First-principles data

Within DFT-HSE06, a slab model of the (10-11) surface of rubidium hafnium chloride (~12 Å slab cut parallel to {111} of the cubic parent structure, with K occupying the outermost Rb sites) (remark: doubtful: the cells may differ in a second way, such as a distortion that only some of them made, so their differences needn't come from the stated change) is found to have an electron affinity of 2.50 eV. zinc oxide (11-20) in R3m (film thickness 6.4 Å) was studied in DFT-PBEsol, where its electron affinity equals 4.66 eV. Experiment gives ZnO (P63mc) an electron affinity of 4.38 eV ((11-20) face). Within DFT (LDA), a 2D sheet of Zr3S5Te in P31m (3 monolayers) is found to have an electron affinity of 5.44 eV. The (100) surface of KNaGdTaO5 in P4/nmm (5.6 Å film) was studied in HISS, where its electron affinity equals 1.74 eV. Within DFT-PBEsol, the (100) surface of Zn5S4Se in I-4m2 (3.8 Å film) is found to have an electron affinity of 3.25 eV. Within DFT (LDA), rhombohedral CuScO2 (11-20) (film thickness 6.4 Å) is found to have an electron affinity of 2.31 eV. Tl3Fr2I5 (010) in C2/m (film thickness 5.1 Å) was studied in r²SCAN+D3(BJ)-ATM, where its electron affinity equals 1.70 eV. Within HISS, a 2D sheet of lithium hafnium chloride in R-3 (3 monolayers) is found to have an electron affinity of 3.29 eV. Bi2Se2Te (100) in Immm (film thickness 10.6 Å) was studied in optB88-vdW, where its electron affinity equals 4.67 eV. Within DFT-PBEsol, Pb3S2Se (001) in Immm (film thickness 12.7 Å) is found to have an electron affinity of 3.59 eV. AlSiCN (11-20) in P3m1 (film thickness 9.3 Å) was studied in WC, where its electron affinity equals 3.14 eV. A (100) film of CuGa2AsTe2 (about 10 Å thick (on the ordered crystal's own axes), with P for the outermost As) was studied in DFT-r2SCAN, where its electron affinity equals 4.04 eV. BaLiP (11-20) in P6_3/mmc (film thickness 4.5 Å) was studied in DFT-HSE06, where its electron affinity equals 1.45 eV. A slab model of the (001) surface of zirconia (thickness ≈ 8 Å, S substituted for the outermost O) was studied in DFT (LDA), where its electron affinity equals 5.48 eV. Within DFT-PBEsol, Ga3NPSb (010) in Cm (film thickness 7.5 Å) is found to have an electron affinity of 3.82 eV. Cd3Se2Te (010) in Fdd2 (film thickness 13.2 Å) was studied in DFT-PBEsol, where its electron affinity equals 4.40 eV. Within DFT (LDA), Zn3CdS4 (010) in Cm (film thickness 5.8 Å) is found to have an electron affinity of 3.93 eV. The (110) surface of HfWO4 in I41md (7.2 Å film) was studied in WC, where its electron affinity equals 3.95 eV. The Se_{Hf}^{0} defect (next to 2 S and 4 Se) in a sheet of HfSSe (cell size N_atoms = 36) was studied in DFT-HSE06, where its electron affinity equals 4.79 eV. Within SG4, the (010) surface of Cu2SiS3 in Fdd2 (5.5 Å film) (remark: doubtful: the result may owe much to the strain of another method's geometry) is found to have an electron affinity of 4.86 eV. Within r²SCAN+SOC, Ga3NAsSb (010) in Cm (film thickness 7.6 Å) is found to have an electron affinity of 3.80 eV. Within HISS+SOC, K6O2Se (11-20) in P-31m (film thickness 10.3 Å) is found to have an electron affinity of 0.88 eV. A 2D sheet of ZrTeSe4 in P2/m (2 monolayers) was studied in DFT (LDA), where its electron affinity equals 4.95 eV. Within rSCAN, Zn3SSeTe (100) in Imm2 (film thickness 8.1 Å) is found to have an electron affinity of 3.62 eV. Within DFT-PBEsol, GaInNAs (11-20) in P3m1 (film thickness 5.6 Å) is found to have an electron affinity of 4.70 eV. A 2D sheet of hafnium disulfide was studied in rev-vdW-DF2, where its electron affinity equals 5.43 eV. InPt2Hf2Sb (110) in I-42d (film thickness 4.5 Å) was studied in r²SCAN+D3(BJ), where its electron affinity equals 4.05 eV. Zn2Ge3O8 (100) in C2/m (film thickness 14.4 Å) was studied in DFT-PBEsol, where its electron affinity equals 4.13 eV. Within optPBE-vdW, the Se_{S}^{0} defect (site 1 of 9) in a sheet of Mo3W2S9Se (cell size N_atoms = 30) (remark: doubtful) is found to have an electron affinity of 4.06 eV. BiNiLa (110) in F-43m (film thickness 9.4 Å) was studied in DFT-PBEsol, where its electron affinity equals 3.02 eV. wolframite-type iron vanadate (001) in P2/c (film thickness 4.8 Å) was studied in PBEsol+U (remark: not the ground state), where its electron affinity equals 5.70 eV. Within DFT-r2SCAN, GaIn5Sb6 (100) in C2 (film thickness 6.8 Å) is found to have an electron affinity of 4.29 eV.